First-principles data

gaseous Zr(iPr)(OMe)3⁺, doublet, cation of: isopropyltrimethoxozirconium / ωB97X-D3(BJ) / Zr–C distance (center to ligand) 2.473 Å / Zr–O distance (center to ligand) 1.885 Å / smallest carbon–zirconium–oxygen angle 105 ° / ∠(C–Zr–O)_max 109 ° / minimum bond angle θ(O–Zr–O) 112 ° / max. bond angle O-Zr-O 113 °
SiH3/NiSi(111), Ni/Si-terminated surface, lateral cell area: 1.16 nm² / optB88-vdW//rev-vdW-DF2 (remark: not checked against measurements) / average formation energy per adsorbate at a coverage of 6.9 nm⁻², relative to gas-phase SiH4 and H2 -0.41 eV / average formation energy per adsorbate at a coverage of 7.8 nm⁻², relative to gas-phase SiH4 and H2 -0.31 eV / average formation energy per adsorbate at a coverage of 8.6 nm⁻², relative to gas-phase SiH4 and H2 -0.12 eV / average formation energy per adsorbate at a coverage of 10.4 nm⁻², relative to gas-phase SiH4 and H2 0.38 eV
the asymmetric 48.9° grain boundary (1 -4 0)/(-10 -2 7) (Σ51) in L12 Zr3Al / PBEsol + Landauer transport (remark: the same calculation in r2SCAN missed its lab check on pure metals' clean boundaries; may depend on the cell's size) / areal resistance 2.99 fΩ m² / ⟨R⟩ for electrons impinging from the (1 -4 0) grain 60.8 % / ⟨R⟩ for electrons impinging from the (-10 -2 7) grain 60.1 % / Landauer–Büttiker conductance per unit area 0.2025 ×10¹⁵ S/m²
amorphous InGaZnO4 generated with a cooling rate of 3 K/ps, O atom (bonded to 2 In and 3 Zn; to 2 In and 2 Zn without the defect; 3.58 Å from the defect) at interstitial H (charge -1; as a hydroxyl; nearest metals Ga at 2.4 Å, Ga at 2.4 Å, Zn at 2.5 Å, In at 3.1 Å and In at 3.2 Å) / r2SCAN (remark: such values missed their lab check; a learned potential made the glass; metals trap two of the electrons, and in HSE06 such forms are almost never as stable as charge +1; includes a lasting rearrangement of the glass; the sign means little, as η is near 1) / ¹⁷O C_Q -1.96 MHz / η (EFG) 0.99
atomic N adsorbed on a free monolayer of MoS2, with one top S in 16 missing, 0.72 adsorbates per nm² / ωB97M-V//r2SCAN+rVV10 (remark: not checked against measurements) / adsorption energy, defined as E(adsorbate/surface) − E(surface) − E(free adsorbate) -5.77 eV / adsorption energy with respect to 1/2 N2(g) -0.76 eV
a-TiO2, one Ar atom, bottleneck of one cell, ring = 5 Ti + 5 O, d(bottleneck center–nearest atom) = 1.62 Å in the unperturbed host, guest–host d_min = 2.44 Å for Ar···O / PBE0-D3(BJ) on r2SCAN+rVV10 geometries (remark: not checked against measurements; a learned potential made the glass; bonds of the glass change) / overall permeation barrier along the optimal minimum-energy path (MEP) through the glass, referenced to the isolated gas species 3.77 eV / energy barrier for diffusion along the easiest path through the glass (highest point minus lowest-energy site) 3.35 eV
otherwise chlorine-terminated Si(001)-2×1 surface, reaction Br* + H* → HBr(g) (recombinative desorption) at the two atoms of one dimer (Si-Br and Si-H), lateral cell size 2.36 nm² / transition-state theory on RPBE//r2SCAN+rVV10 (remark: r2SCAN+rVV10 missed its lab check on barriers; the products lie above the transition state; the saddle may be that of another motion) / log₁₀ k at 400 °C (barrier crossing, k in s⁻¹) -3.5 / log₁₀ k at 600 °C (barrier crossing, k in s⁻¹) 0.5 / log₁₀ k at 800 °C (barrier crossing, k in s⁻¹) 3.0 / log₁₀ k at 1000 °C (barrier crossing, k in s⁻¹) 4.8
Li2Sr3 [P42/mnm] / r2SCAN (remark: the structure isn't fully relaxed) / length of lattice vector a 9.831 Å / c lattice constant 8.807 Å; vs experimental value: a = 9.628, c = 8.55 Å (diffraction)
(Mg, Ta) co-doped SrHfO3 perovskite (1 Mg and 2 Ta on Hf sites per 8 f.u.), most favorable arrangement found, cell and ions relaxed, space group P-1, referred to pseudo-cubic axes a ≤ b ≤ c / PBEsol on r2SCAN+rVV10 geometries (remark: not checked against measurements) / mean Z*aa(O) -2.72 e / mean O BEC along b -2.69 e / site-averaged BEC of O along c -2.70 e
an isolated pair of neutral C and I atoms, lowest electronic state found, positive if the I end is positive / scalar-relativistic r2SCAN / dipole moment at a separation of 1.1 Å 2.62 D / dipole moment at a separation of 1.2 Å 3.17 D / dipole moment at a separation of 1.3 Å 3.46 D / dipole moment at a separation of 1.4 Å 3.55 D / dipole moment at a separation of 1.5 Å 3.48 D / dipole moment at a separation of 1.6 Å 3.30 D
θ-Al2O3 [C2/m], aluminum vacancy (VAl), charge +1, spin 1, on the Al site with 4 O at a mean 1.77 Å, about C1 symmetry, nucleus: Al with 6 O at 1.84 to 2.00 Å, 1.89 Å from the atom with the most spin, mean of 2 alike / PBEsol on HSE06 geometries (remark: the state is in doubt; the isotropic part lacks core polarization) / isotropic hyperfine parameter a for ²⁷Al -11.7 MHz / ²⁷Al anisotropic hyperfine constant b (A∥ = a + 2b) 0.49 MHz
gaseous ZrMeCl2, name: dichloro(methyl)zirconium / ωB97M-V without VV10//ωB97X-D3(BJ) (remark: not checked against measurements) / orientationally averaged static electronic polarizability 13.2 Å^3
SiCl4 on hydroxylated bixbyite In2O3(111) with 3.4 bridging OH per nm², molecularly adsorbed at 0.56 per nm² / RPA+rSE@PBEsol//r2SCAN+rVV10 (remark: not checked against measurements; partly dissociated, with a bond stretched by over 18%; at best metastable, as a reacted form is lower in r2SCAN+rVV10; a bond of the surface opens) / adsorption energy, defined as E(adsorbate/surface) − E(surface) − E(free adsorbate) -1.31 eV
a 4-atom Ru cluster on α-cristobalite SiO2(101) with 4.9 F per nm², lowest form found, unreacted with the surface / HSE06+D3(BJ)//r2SCAN+rVV10 (remark: the same calculation in r2SCAN+rVV10 missed its lab check; rests on an intact structure that is metastable against reacting with the surface) / average adatom–adatom binding energy per atom of the cluster, isolated-adatom reference (positive = attractive) 2.06 eV / Eb/n relative to isolated gas-phase atoms (positive = bound) 2.34 eV / energy required to break up into separate 2- and 2-atom clusters on the surface 4.35 eV
wurtzite AlN doped with Zr (6.25% of cation sites), charge-compensated by cation vacancies (2.08% of cation sites), (0001)-oriented film at -1% biaxial strain, single Al44Zr3N48 special quasirandom structure, monodomain / PBEsol (remark: not checked against measurements) / C11 356 GPa / C12 151 GPa / C13 112 GPa / C33 311 GPa / C44 99 GPa
orthorhombic TiSi2 [Fddd], substitutional cobalt on the titanium site (CoTi) / r2SCAN (remark: not checked against measurements) / heat of solution of cobalt (references: bulk Co and bulk Ti) 2.14 eV
gaseous RuF3(OH)⁺, doublet, cation of: trifluoro(hydroxo)ruthenium / ωB97M-V//ωB97X-D3(BJ) / ΔEel(doublet → quartet) 0.38 eV
the aqueous cleavage of the Si-N bond of Si(NHSiH3)(OH)2-NHSiH3 (a cluster model of silicon nitride) by HF, 3 further explicit waters, etchant at 1 mol/L, an alternative to the lowest path found, associative path / PBE0-D3(BJ)/SMD//B3LYP-D4 (remark: this method missed its lab check; ωB97M-V's Si-N barriers are far below those from measured etch rates) / maximum Gibbs energy rise from the reactants or any minimum to a later transition state at 25 °C 55.5 kJ/mol
Cu2O(100) with 5.6 bridging OH/nm² (model of native copper oxide), tricarbonyl(trimethylenemethane)ruthenium adsorbed on a full inhibitor layer of ethanol (bound by EtOH + OH* → C2H5O* + H2O; 5.6 per nm²), slab cell with a surface area of 1.43 nm² / rev-vdW-DF2//r2SCAN+rVV10 (remark: not checked against measurements) / molecular ΔE_ads (negative for binding) -0.34 eV
substitutional N on the O site in amorphous In-Zn-O (In:Zn = 1:5) / HISS (remark: a learned potential made the glass; not checked against measurements, and a related check on crystals missed; the sites that gave a value needn't be typical) / std. dev. of ΔEr among sites (O vacancy filling, reactant ½N2, charge state 0 to -1, Fermi level at the CB minimum) 0.45 eV / std. dev. of ΔEr among sites (O vacancy filling, reactant ½N2, charge state +2 to -1, Fermi level at the CB minimum) 0.82 eV
orthorhombic RhNbP [Pnma], r²SCAN geometry, b < a < c setting / LAK / Sharvin conductance per unit area through the (111) plane 0.477 ×10¹⁵ S/m²
Be-Ge co-doped wurtzite AlN with 4.17% Be and 4.17% Ge on the cation sites, cell and ions relaxed to zero stress, one Al44Be2Ge2N48 SQS cell, single ferroelectric domain / r2SCAN+rVV10 (remark: not checked against measurements) / piezoelectric constant e33 1.44 C/m2 / piezoelectric constant e31 -0.56 C/m2 / piezoelectric constant e15 -0.29 C/m2 / clamped-film piezoelectric coefficient e31,f -0.96 C/m2
adsorbed layer of O atoms on Ni(111), lateral cell area: 0.85 nm² / r2SCAN+rVV10//rev-vdW-DF2 (remark: not checked against measurements; a forced packing, past saturation) / average formation energy per adsorbate at a coverage of 18.9 nm⁻², relative to gas-phase O2 -1.25 eV
freestanding (110)-oriented tetragonal Hf0.5Zr0.5O2 (P42/nmc) thin film with a thickness of 12 cation layers, orientation given in the axes of a 3.6 × 3.6 × 5.2 Å cell, Hf planes alternating with Zr planes, both faces clean / r2SCAN+rVV10 (remark: not checked against measurements; it may have no barrier to the lower form; only metastable; the k-mesh can miss a band edge) / ionization energy of the surface with the higher vacuum level 7.52 eV / IE (lower-E_vac face) 7.32 eV / χ (face with higher E_vac) 3.55 eV / EEA on the low-vacuum-level side of the slab 3.35 eV / computed electronic band gap (counting any surface states) 3.97 eV